Calculations on Na2LiSbS4 in C2 with MACE-MPA-0 (machine-learned potential) yield a bulk modulus B0 of 19 GPa.
With MS2, we obtain for the barium aluminum bismuth oxide Ba2AlBiO6 in Fm-3m (remark: doubtful: the gap is so narrow that the bands may be inverted) an electron effective mass of 0.12 m0.
Calculations on Te in R-3 (at 0.5 GPa) with DFT-HSE06 yield a cell volume per atom of 36 Å³/atom. Experimentally, Te (P3121) at ambient pressure has a volume of 33.94 Å³/atom (diffraction).
With DFT-HSE06, we obtain for SrAsP in Pna21 a cell volume per atom of 30 Å³/atom.
With DFT-r2SCAN, we obtain for BaAg2GeSSe3 in Cm an a of 8.356 Å, a b lattice parameter of 10.04 Å, a length of lattice vector c of 6.470 Å, a volumetric mass density of 5.527 g cm⁻³, an average nearest-neighbor distance ⟨dNN⟩ of 2.508 Å and a β (conventional cell) of 129.7 deg.
With r2SCAN+rVV10, we obtain for platinum(IV) selenide (PtSe2) in P21/c a cell volume per atom of 22 Å³/atom. Experiment gives PtSe2 (P-3m1) a volume of 20.18 Å³/atom (diffraction).
Calculations on intermetallic TiCo7 in Fm-3m with DFT (LDA) yield a density of states within about 0.2 eV of the Fermi energy of 1.271 states/eV per atom, a spin polarization around the Fermi energy of -35.02 %, a shear modulus (VRH average) of 113.7 GPa, an E_VRH of 292.2 GPa, an elastic stiffness coefficient c11 of 313.6 GPa and an elastic stiffness coefficient c12 of 183.4 GPa.
Calculations on intermetallic Ba3Ca3CdAu4 in Cm with DFT-PBEsol yield a density of states within about 0.4 eV of the Fermi energy of 0.712 states/eV per atom.
Calculations on intermetallic AuPd2AgSn2 in P3m1 (same cell size and shape as AuPd2NiSn2) with AM05 yield a calculated electronic band gap of 0.0 eV.
With DFT-r2SCAN, we obtain for Hf4C3Se in Cmmm a bulk modulus B0 of 210 GPa.
Calculations on W2Mo2NbCrC6 in Cm with DFT-HSE06 yield a density of states within about 0.4 eV of the Fermi energy of 0.243 states/eV per atom.
Calculations on the tantalum niobium oxide Ta3NbO10 in Cm with DFT-PBEsol (remark: doubtful) yield a hole conductivity effective mass (directional harmonic mean) of 2.154 m0.
Calculations on Sr2ZrTaO6 in Fm-3m (-1% uniaxial strain along [110]) with PET-OMat-S (machine-learned potential) yield an energy relative to the unstrained structure of 0.692 meV per atom and a σ_uniaxial (tensile > 0) of -1.549 GPa.
Calculations on the aluminum rhodium hydride AlRhH6 in R-3m with PET-OMat-S (machine-learned potential) yield a lowest ω_opt(Γ) (< 0 if imaginary) of -1008 cm⁻¹.
With DFT-HSE06, we obtain for CdTl4P4Se in R3m (uniaxial ε_[1-100] = +3.6%, ε⊥ = 0) a calculated electronic band gap of 0.0 eV.
With r2SCAN+D3(BJ), we obtain for gray As in R-3m a cell volume per atom of 22 Å³/atom. As measured, it has a volume of 21.33 Å³/atom (78 K, diffraction).